First-principles data

With r2SCAN+D4, we obtain for Li4AgCuSb2 [R3m] a calculated energy gap of 0.73 eV. Calculations on HfGeO4 [Cmmm] with HSE06@PBE yield a calculated energy gap of 3.18 eV. With DFT-PBEsol, we obtain for Ba2Sr2Hf3ZrO12 [P4mm] a calculated energy gap of 3.54 eV. Calculations on 3C-gallium(III) phosphide with GW (G0W0 from PBEsol) yield a calculated energy gap of 2.06 eV. Measurements on GaP (F-43m) find a band gap of 2.24 eV (p-type). Calculations on rutile hafnia with DFT-PBE yield a calculated energy gap of 4.02 eV. In experiments on HfO2 (phase not stated), the band gap is 5.6 eV. Calculations on B2 thorium monoarsenide with DFT-PBEsol yield a calculated energy gap of 0.00 eV. With r2SCAN+rVV10, we obtain for a (010)-oriented Al4P2AsSb surface [Cm] (slab thickness = 6.1 Å) a calculated energy gap of 0.40 eV. Calculations on a slab model of the (10-10) surface of aluminum nitride (~8 Å thick, outermost Al replaced by B) with DFT-r2SCAN yield a calculated energy gap of 3.73 eV. Calculations on silver copper sulfide [Pnma] with DFT-PBE yield a calculated energy gap of 0.43 eV. As measured, AgCuS (room-temperature orthorhombic (beta), Cmc21) has a band gap of 0.9 eV (optical diffuse reflectance). With DFT-HSE06, we obtain for a (100)-oriented GaAl2As3 surface [I-4m2] (slab thickness = 8.0 Å) a calculated energy gap of 1.76 eV. With DFT-PBEsol, we obtain for a slab model of the (0001) surface of Fe3Sn (slab thickness of about 8 Å) a calculated energy gap of 0.00 eV. With DFT-PBEsol, we obtain for GdYGe2 [Amm2] a calculated energy gap of 0.00 eV.